DFT results

PBE gives HfSi2O6 (space group C2) a density of 3.763 g/cm³, a mean distance to the nearest neighbour of 1.666 Å, a lattice constant a of 9.911 Å, a lattice constant b of 5.009 Å, a lattice constant c of 5.881 Å and a β of the conventional cell of 91.75 °.

PBE predicts that MoMnB2 (space group I41md) has a density of 7.565 g/cm³, a mean distance to the nearest neighbour of 2.036 Å, a lattice constant a of 3.050 Å, a lattice constant c of 16.28 Å and a mean distance from the Mn site to its 6 nearest neighbours of 2.221 Å.

PBE gives CoMg2 (space group P-3m1) a density of 3.476 g/cm³, a mean distance to the nearest neighbour of 2.657 Å, a lattice constant a of 2.946 Å, a lattice constant c of 6.837 Å and a mean distance from the Mg site to its 3 nearest neighbours of 2.657 Å.

PBEsol predicts that TiSiC2 (space group P63mc) has a density of 3.591 g/cm³, a mean distance to the nearest neighbour of 1.913 Å, a lattice constant a of 3.222 Å, a lattice constant c of 10.29 Å and a mean distance from the Ti site to its 4 nearest neighbours of 2.001 Å.

PBE predicts that Ag2TaNbO6 (space group R3) has a density of 7.767 g/cm³, a mean distance to the nearest neighbour of 2.032 Å, a lattice constant a of 5.569 Å, a lattice constant c of 13.98 Å and a mean distance from the Ag site to its 6 nearest neighbours of 2.609 Å.

PBE+D3(BJ) predicts that paraguanajuatite (Bi2Se3) has a density of 7.749 g/cm³, a mean distance to the nearest neighbour of 2.903 Å, a lattice constant a of 4.140 Å, a lattice constant c of 28.36 Å and a mean distance from the Se site to its first shell of neighbours of 2.964 Å. In experiments on it, the density is 7.51 g/cm³ (tetradymite) and a = 4.136, c = 28.615 Å (rhombohedral tetradymite-type, hexagonal setting).

PBE gives NbAl5 (space group R-3c) a density of 3.845 g/cm³, a mean distance to the nearest neighbour of 2.754 Å, a lattice constant a of 5.057 Å, a lattice constant c of 26.65 Å and a mean distance from the Nb site to its 12 nearest neighbours of 2.847 Å.

PBE predicts that bcc Fe (space group Im-3m) has a density of 8.166 g/cm³, a mean distance to the nearest neighbour of 2.453 Å, a lattice constant a of 2.832 Å and a mean distance from the Fe site to its 8 nearest neighbours of 2.453 Å. Measurements on it find a density of 7.9 g/cm³ (bcc, 298 K) and a = 2.86 Å.